Simulation summary

Pt5NiGe2Si2 (Cm, monoclinic), biaxial ε∥ = -1%, (001) plane
functional: LDA
a-axis length: 11.81 Å
unit-cell parameter b: 3.295 Å
cell length c: 7.425 Å
mass per unit volume: 14.21 g/cm^3
average distance from each atom to its closest neighbor: 2.431 Å
minimum first-shell distance around Ni: 2.409 Å

Hf3Zr2N5 (C2/m, monoclinic), uniaxially strained by -2.4% along [001]
functional: PBE
a-axis length: 10.05 Å
unit-cell parameter b: 4.574 Å
cell length c: 7.030 Å
mass per unit volume: 11.19 g/cm^3
average distance from each atom to its closest neighbor: 2.230 Å
minimum first-shell distance around Hf: 2.211 Å

MgCdIn4O8 (F-43m, cubic)
functional: PBEsol
a-axis length: 9.089 Å
mass per unit volume: 6.405 g/cm^3
average distance from each atom to its closest neighbor: 2.134 Å
minimum first-shell distance around O: 2.070 Å
largest O–ligand distance in the first coordination shell: 2.208 Å

HfWCSi (R3m)
functional: PBEsol
a-axis length: 3.194 Å
cell length c: 19.01 Å
mass per unit volume: 11.93 g/cm^3
average distance from each atom to its closest neighbor: 2.279 Å
minimum first-shell distance around W: 2.136 Å
largest W–ligand distance in the first coordination shell: 2.136 Å

BeCdSeS (Pmm2, orthorhombic)
functional: PBEsol
a-axis length: 3.751 Å
unit-cell parameter b: 3.830 Å
cell length c: 5.679 Å
mass per unit volume: 4.731 g/cm^3
average distance from each atom to its closest neighbor: 2.274 Å

TiV2NbO8 (Cmmm, orthorhombic)
functional: PBE
a-axis length: 6.579 Å
unit-cell parameter b: 6.616 Å
cell length c: 5.934 Å
mass per unit volume: 4.766 g/cm^3
average distance from each atom to its closest neighbor: 1.961 Å
minimum first-shell distance around O: 1.929 Å

SnSi11 (P-4m2, tetragonal)
functional: PBEsol
a-axis length: 3.906 Å
cell length c: 16.59 Å
mass per unit volume: 2.806 g/cm^3
average distance from each atom to its closest neighbor: 2.378 Å
minimum first-shell distance around Si: 2.357 Å
largest Si–ligand distance in the first coordination shell: 2.534 Å

strontium manganite (C2221, orthorhombic), biaxial ε∥ = -1.5%, (001) plane
functional: PBEsol
remark: not the ground state
a-axis length: 5.355 Å
unit-cell parameter b: 9.235 Å
cell length c: 9.146 Å
mass per unit volume: 5.597 g/cm^3
average distance from each atom to its closest neighbor: 1.988 Å
minimum first-shell distance around O: 1.843 Å
lab value: SrMnO3 (4-layer polytype, C2221): a = 5.444, b = 9.421, c = 9.063 Å (powder, 100 K, combined neutron and synchrotron X-ray Rietveld refinement, on the paper's own axes)

hexagonal MnNiGe, biaxial ε∥ = -1%, (0001) plane
functional: PBE
a-axis length: 4.044 Å
cell length c: 5.287 Å
mass per unit volume: 8.261 g/cm^3
average distance from each atom to its closest neighbor: 2.438 Å
minimum first-shell distance around Ge: 2.335 Å
largest Ge–ligand distance in the first coordination shell: 2.683 Å
lab value: unstrained MnNiGe (Ni2In type, P63/mmc): a = 4.066, c = 5.392 Å

AlB2N3 (R32, rhombohedral)
functional: rVV10
a-axis length: 4.717 Å
cell length c: 19.56 Å
mass per unit volume: 2.396 g/cm^3
average distance from each atom to its closest neighbor: 1.536 Å
minimum first-shell distance around N: 1.395 Å
largest N–ligand distance in the first coordination shell: 1.573 Å

Ti3Ta5C4 (P3m1, trigonal)
functional: PBEsol
a-axis length: 3.044 Å
cell length c: 19.60 Å
mass per unit volume: 11.58 g/cm^3
average distance from each atom to its closest neighbor: 2.279 Å
minimum first-shell distance around Ta: 2.138 Å
largest Ta–ligand distance in the first coordination shell: 3.044 Å

Ba4CoTaO8 (Cmmm)
functional: PBE+U
a-axis length: 5.869 Å
unit-cell parameter b: 13.16 Å
cell length c: 5.853 Å

VNi2 (I4/mmm, tetragonal)
functional: PBE
a-axis length: 3.015 Å
cell length c: 7.689 Å
mass per unit volume: 7.999 g/cm^3
average distance from each atom to its closest neighbor: 2.475 Å

Pd3NiGe2Si2 (Pm)
functional: PBE
a-axis length: 5.597 Å
unit-cell parameter b: 3.514 Å
cell length c: 6.169 Å
mass per unit volume: 7.929 g/cm^3
average distance from each atom to its closest neighbor: 2.427 Å
β (conventional cell): 90.01 °

InGa3O6 (Cm, monoclinic), at 4.5 GPa
functional: PBEsol
a-axis length: 11.18 Å
unit-cell parameter b: 3.069 Å
cell length c: 6.442 Å
mass per unit volume: 6.545 g/cm^3
average distance from each atom to its closest neighbor: 1.913 Å
minimum first-shell distance around Ga: 1.802 Å

W2MoSi6 (C222, orthorhombic), biaxial ε∥ = +1%, (010) plane
functional: PBEsol
a-axis length: 4.622 Å
unit-cell parameter b: 7.895 Å
cell length c: 6.659 Å
mass per unit volume: 8.640 g/cm^3
average distance from each atom to its closest neighbor: 2.579 Å
minimum first-shell distance around Mo: 2.588 Å